DFT results

formula, space group, case, measured, theory, remark, result
Ca2Rh2Hg, Immm, -, -, OFR2, -, density of electronic states g(E) within roughly 0.2 eV on either side of the Fermi level 0.670 states/eV per atom
CrNiIrPt, Pmmm, -, -, PET-OMat-S (machine-learned potential), -, atomic volume 13.4 Å³ per atom
HfZrSiP, R3m, -, -, DFT (PBEsol), -, bulk resistivity at room temperature 61.5 uOhm cm
ordered In1.5Ga1.5N2Sb, P3m1, -, -, hybrid DFT (HSE06), -, calculated electronic band gap 0.00 eV
Ge5Si, I-4m2, "+1.6% biaxial strain in the (001) plane, other dimensions held", -, DFT (r2SCAN), -, calculated smallest valence-to-conduction band gap at the same k-point 0.516 eV
cubic mercury difluoride, -, -, volume = 14.17 Å³/atom (diffraction), mBEEF, -, atomic volume 14.8 Å³ per atom
Ba3Lu4O9, R3, -, volume = 16.24 Å³/atom (diffraction), MACE-MPA-0 (machine-learned potential), -, atomic volume 16.4 Å³ per atom
gupeiite (triiron silicide), -, "ε_[110] = -2.4%, uniaxial", unstrained Fe3Si (Fm-3m): volume = 11.24 Å³/atom (diffraction), DFT (PBEsol), -, atomic volume 10.5 Å³ per atom
ordered PbSe0.75Te0.25, Pmmm, -, -, PET-MAD-S 1.6 (machine-learned potential), -, atomic volume 31.1 Å³ per atom
MoPt2-type VPt2, -, (010) in-plane biaxial strain of -1.5%, unstrained VPt2 (Immm): volume = 14.39 Å³/atom (diffraction), SG4, -, atomic volume 14.0 Å³ per atom
BaPtSi3, I4mm, -, -, DFT (PBEsol), -, atomic volume 19.2 Å³ per atom
Al3PAs2, P6_3mc, "uniaxial [1-100] strain of -3%, laterally clamped", -, hybrid DFT (HSE06), -, calculated electronic band gap 2.03 eV
IrCu2Al, I4/mmm, -, -, MACE-MPA-0 (machine-learned potential), without LO-TO splitting, ω_max(Γ) 285 cm^-1
SnPb3, Pm-3m, -, -, PET-OMAD-S (machine-learned potential), -, bulk modulus 43 GPa
H2InF5, P1, -, -, rVV10, -, bulk modulus 29 GPa
ordered Zr0.5Ti0.5SeTe, P3m1, -, -, rVV10, -, atomic volume 27.0 Å³ per atom
PdCoO2 delafossite, -, "ε_[1-100] = +1.5%, uniaxial", -, MACE-MPA-0 (machine-learned potential), -, atomic volume 11.1 Å³ per atom
BaMgSiSn2, I-4m2, -, -, hybrid DFT (HSE06), without LO-TO splitting, ω_max(Γ) 241 cm^-1
RaMg2TeS2, Immm, -, -, DFT (r2SCAN), -, ΔE_f -1.67 eV atom⁻¹
MoMn2Al, Fm-3m, (001) in-plane biaxial strain of -3%, -, DFT (r2SCAN), doubtful, net magnetization 1.33 Bohr magnetons per atom
Na3TeF, Pm-3m, "ε_[111] = +3.6%, uniaxial", -, HSE06+BSE, -, refractive index at 589 nm including excitonic effects 2.422
A15 Ta3Au, -, "ε_[001] = +0.5%, uniaxial", -, EAM (force field), -, lowest zone-center optical phonon frequency (negative if imaginary) 64.43 cm^-1
Rh2CuSi, P4/mmm, -, -, rSCAN, doubtful: it includes the strain energy of another functional's geometry, ΔE_f -0.49 eV atom⁻¹
Cu2GaAlOSe3, P1, -, -, evGW0@r2SCAN, -, calculated smallest valence-to-conduction band gap at the same k-point 0.948 eV